Calculated properties

| Formula | Space group | Theory | Remark | Calculated bandgap energy [eV] | lab value |
|---|---|---|---|---|---|
| DyLi2SbS4 | #10 | HSE06 | 4f levels left out | 2.00 | - |
| RhIrSe6 | P-1 | HSE06 | - | 0.44 | - |
| NpCu2CeO2S2 | #99 | HSE06 | - | 1.88 | - |
| Sr2WMoO6 (strontium tungsten molybdenum oxide) | #14 | HSE06 | - | 1.13 | - |
| Ba4HgI5 (barium mercury iodide) | #71 | HSE06 | - | 0.51 | - |
| Ni-In-Ga compound Ni5InGa2 | #139 | r2SCAN | - | 0.00 | - |
| KTi3Si2O(PO4)6 | P-31c | HSE06 | - | 0.20 | - |
| Zr2OsPdSb2 | I-42d | HSE06 | - | 1.29 | - |
| columbite-type nickel metavanadate | - | HSE06 | - | 3.07 | - |
| K2LiVO4 (potassium lithium vanadium oxide) | #12 | GW (G₀W₀@r²SCAN) | - | 7.01 | - |
| Dy5Ho3N8 (dysprosium holmium nitride) | #166 | HSE06 | 4f levels left out | 0.86 | - |
| Sr2NiIrGe2 (strontium nickel iridium germanide) | #72 | r²SCAN+rVV10 | - | 0.00 | - |
| cadmium hydroxide | #8 | HSE06 | - | 3.43 | Cd(OH)2 (P-3m1): band gap = 4.45 eV (nanostructure, 40 nm, optical absorption) |
| MgYb2Se4 spinel | - | HSE06 | - | 1.62 | - |
| BaSr2Fe2O6 (barium strontium iron oxide) | #139 | HSE06 | - | 2.88 | - |
| potassium ruthenate | #62 | HSE06 | - | 2.66 | - |